Calculated properties

Crystal	Space group	System	observed	Method	Remark	Result
Hg3AsClI2	Pm	-	-	PBEsol+SOC	without LO-TO splitting	maximum zone-center phonon frequency (no LO-TO splitting) 221 1/cm
AsSe2S3F	P1	-	-	r2SCAN+D3(BJ)	-	direction-averaged hole mass mh (harmonic mean) 0.631 mₑ; Voigt–Reuss–Hill shear modulus 6.16 GPa; Young's modulus E in the Hill approximation 16.05 GPa; ω_max(Γ) of the simulation cell 545.7 1/cm; Poisson's ratio (Voigt–Reuss–Hill average) 0.303
NiAu2Sn2	P-6m2	-	-	MS2	-	average DOS within approximately ±0.2 eV of the Fermi level 0.349 states/eV per atom
Al4P2AsSb	Pmm2	-	-	HSE	-	ΔHf -0.55 eV/atom
Sr2Bi2O2Te3	C2/m	-	-	HISS	-	V/N 28.4 Å³/atom
FeGa2Si	P6_3/mmc	-3.6% (0001) biaxial strain, out-of-plane dimension fixed	-	GGA-PBEsol	-	softest optical mode frequency at q = 0 (negative if unstable) 115.8 1/cm
orthorhombic strontium zirconium trioxide	Pnma	-	volume 13.79 Å³/atom (diffraction)	rigid-ion Morse (force field)	-	V/N 14.0 Å³/atom
NaLa2RuO6	C2/m	-	-	HSE	not the ground state	calculated E_gap 2.48 eV
Tl2PbBr2I2	C2/m	-	-	GGA-PBEsol	-	electron band mass 0.41 mₑ
WTa2Ru5	Fmm2	-	-	PET-OMAD-S (machine-learned potential)	-	softest optical mode frequency at q = 0 (negative if unstable) 69.81 1/cm
Cd3HgSeS2Te	Cm	-	-	r²SCAN	-	ω_max(Γ) of the simulation cell 261.5 1/cm; ΔH_mix relative to Cd3HgSe3Te (Cm) and Cd3HgS3Te (Cm) -0.191 meV per atom
ZrNb3C3	R3m	P = 3 GPa	-	N12	-	V/N 12.4 Å³/atom